DFT results

SevenNet-l3i5 (machine-learned potential) gives Sn2Cu3Co3 in R-3m a V/N of 13.6 Å3/atom.
DFT-PBEsol predicts that Ru2GeSi in P21 (-0.8% uniaxial strain along [001]) has a lattice parameter along the a axis of 4.769 Å, a b-axis length of 4.777 Å, a c lattice constant of 4.732 Å, a density ρ of 9.332 g/cm3, an avg. NN distance r_NN of 2.412 Å and a shortest bond length from Ru to its first coordination sphere of 2.394 Å.
r²SCAN+D3(BJ) predicts that alpha-stannous oxide (+2.4% axial strain along [001] at fixed cross-section) has a calculated band gap E_g of 0.22 eV. Experimentally, unstrained SnO (P4/nmm) has a band gap of 0.7 eV.
DFT-PBE gives Sc3InAlN5 in C2/c a formation enthalpy of -1.25 eV atom⁻¹.
HSE06@PBE gives Na3SbS3 in R3c (at 4 GPa) (remark: doubtful: the step to a band edge, which was taken from another method's bands, may not hold here) a calculated minimum direct energy gap of 3.426 eV.
DFT-r2SCAN gives RuCo2NiSi8 in Pmmm (+1.5% biaxial strain in the (001) plane) an electronic density of states near the Fermi level (within about 0.4 eV) of 0.324 states/eV per atom and an average in-plane stress (tensile positive) of 3.498 GPa.
HSE06@PBE gives ZnGeCl6 in R-3 a calculated band gap E_g of 2.43 eV.
DFT-PBE gives ZnTe in F-43m (-1% biaxial strain in the (110) plane) an energy relative to the unstrained structure of 1.758 meV per atom and an average in-plane stress (tensile positive) of -0.874 GPa.
DFT-PBEsol predicts that Si4CGe3 in Amm2 has a longest center-to-vertex distance in the C coordination polyhedron of 2.119 Å.
WC predicts that a two-dimensional (2D) nanosheet of SnVSe4 (+2% in-plane uniaxial strain perpendicular to the shortest lattice vector, other dimensions fixed) has a calculated band gap E_g of 0.00 eV.
LAK predicts that TiZrSiGe in Pm has a V/N of 17.3 Å3/atom.
DFT-PBEsol gives Cd5S4Se in Cm ((010)-plane biaxial strain: +2%) a directionally averaged hole effective mass (harmonic mean) of 0.240 m_0, an energy relative to the unstrained structure of 5.105 meV per atom and an average in-plane stress (tensile positive) of 1.761 GPa.